Simulation summary

With AM05, we obtain for Heusler SnTiPd2 (Fm-3m) a magnetic moment per atom of 0.00 μB/atom.
With hybrid DFT (HSE06), we obtain for CuF (F-43m) an a of 4.871 Å.
With revPBE, we obtain for dwornikite (NiSO4·H2O) a formation energy per atom of -0.98 eV/atom.
With DFT (PBE), we obtain for rock-salt CaS (Fm-3m) a calculated smallest direct band-gap energy E_g,dir of 3.19 eV. In the lab, it shows a smallest direct gap of 5.34 eV (NaCl structure, 2 K, at X).
Calculations on double perovskite Cs2NaFeCl6 (Fm-3m) (on the r2SCAN+U+rVV10 structure) with G₀W₀@r²SCAN+U yield a calculated smallest direct band-gap energy E_g,dir of 4.31 eV. Measurements on it find an optical gap of 2.48 eV (at 90 K, by optical absorption, on a single crystal).
Calculations on Ta2Rb3AsS11 (Cc) with B3LYP yield an atomic volume of 30.3 Å³/atom. Measurements on it find a volume of 25.67 Å³/atom (100 K, diffraction).
Calculations on CsCl-type AuSc with r²SCANh yield an a of 3.382 Å. In experiments on it, a = 3.369 Å (experimental lattice constant quoted from earlier work).
Calculations on thiospinel Cr2MnS4 with r²SCANh yield a Θ_D of 404 K.
With r²SCANh, we obtain for α-CoI2 (at the r2SCAN+U+rVV10 geometry) a calculated smallest direct band-gap energy E_g,dir of 2.32 eV.
Calculations on monoclinic WO2 (P21/c) with optB88-vdW yield a magnetic moment per atom of 0.00 μB/atom.
Calculations on Os2La (P6_3/mmc) with rev-vdW-DF2 yield a magnetic moment per atom of 0.00 μB/atom.
Calculations on MnBaF4 (Cmc2_1) with SCAN yield a calculated smallest direct band-gap energy E_g,dir of 3.32 eV.
With rVV10, we obtain for Cs3Sb2Br9 (P-3m1) an a of 7.857 Å and a length of lattice vector c of 9.748 Å. In the lab, it shows a = 7.93, c = 9.716 Å.
Calculations on C-type Gd2O3 with optB86b-vdW yield a magnetic moment per atom of 0.00 μB/atom.
With BLYP, we obtain for rock-salt VO (Fm-3m) a spin contribution to the V magnetic moment of 1.83 μB.
Calculations on rock-salt AgBr (Fm-3m) with vdW-DF3-opt2 yield a transverse optical phonon frequency at the Γ point of 87.4 cm^-1. Experimentally, it has a zone-centre TO phonon of 79 cm⁻¹ (NaCl type).
With revPBE+D3, we obtain for orthorhombic FeGdO3 a frequency of the highest optical mode at Γ with LO–TO splitting of 564 cm^-1.
With B3LYP, we obtain for cubic CdF2 (remark: without LO-TO splitting) a highest Γ-point phonon frequency of 295 cm^-1. Experimentally, it has a highest zone-centre phonon of 315 cm⁻¹ (300 K, Raman scattering).
With DFT (PBEsol), we obtain for delta-NbN a formation energy per atom of -1.16 eV/atom. As measured, NbN (phase not stated) has a formation enthalpy of -1.232 eV/atom (298 K).
Calculations on rock-salt CaO (Fm-3m) with HSEsol yield a shear modulus (isotropic average) of 85.1 GPa, a tensile modulus (isotropic) of 207 GPa, an effective isotropic Poisson ratio of 0.218, a C11 of 242 GPa, a C12 of 62.9 GPa and a C13 of 62.9 GPa. In experiments on it, the shear modulus is 81.12 GPa (rock salt, single crystal, 298 K, Hill average from single-crystal constants, ultrasonic pulse), the Young's modulus is 200 GPa (ceramic), the Poisson's ratio is 0.218 (rock salt, single crystal, 298 K, Hill average from single-crystal constants, ultrasonic pulse), the C11 is 223 GPa (NaCl type, single crystal, 298 K) and the C12 is 62 GPa.
Calculations on Nowotny–Juza ZnLiN with AM05 yield an atomic volume of 9.5 Å³/atom. In experiments on it, the volume is 9.67 Å³/atom (diffraction).
Calculations on rock-salt ThC with vdW-DF2 yield an atomic volume of 20.5 Å³/atom.
Calculations on TmAu3 (Pmmn) with DFT (PBE) yield an atomic volume of 19.6 Å³/atom. Measurements on it find a volume of 18.83 Å³/atom (diffraction).
Calculations on wurtzite GaN (P6_3mc) with RPBE (remark: the highest of several in any direction) yield a Γ-point LO phonon wavenumber of 682 cm^-1. Experimentally, GaN (P63mc) has a zone-centre LO phonon of 92 meV.
With PBE0, we obtain for barium hexaferrite (Fe12BaO19) a calculated E_g of 3.48 eV.
Calculations on KZn4B3O9 (P2/c) with DFT (r2SCAN) yield an atomic volume of 12.7 Å³/atom. When it is measured, the volume is 12.70 Å³/atom (diffraction).
Calculations on Ga3Co (P4_2/mnm) with AM05 yield a spin contribution to the Co magnetic moment of 0.00 μB.
With vdW-DF3-opt2, we obtain for chalcopyrite FeCuS2 an atomic volume of 17.5 Å³/atom. In experiments on FeCuS2 (I-42d), the volume is 18.22 Å³/atom (diffraction).
With hybrid DFT (HSE06), we obtain for SnCu2Tl2S4 (Ibam) a formation energy per atom of -0.41 eV/atom.
Calculations on Mn3Sm2Sb4S12 (C2/m) with AM05 (remark: 4f levels left out) yield a calculated smallest direct band-gap energy E_g,dir of 0.84 eV. As measured, Mn3Sm2Sb4S12 (C2/m) has an optical gap of 1.5 eV.
Calculations on CuH (P63mc) with DFT (r2SCAN) yield an atomic volume of 7.8 Å³/atom. In experiments on it, the volume is 8.36 Å³/atom (diffraction).
With B3LYP, we obtain for Co3O4 (Fd-3m) a calculated smallest direct band-gap energy E_g,dir of 3.64 eV.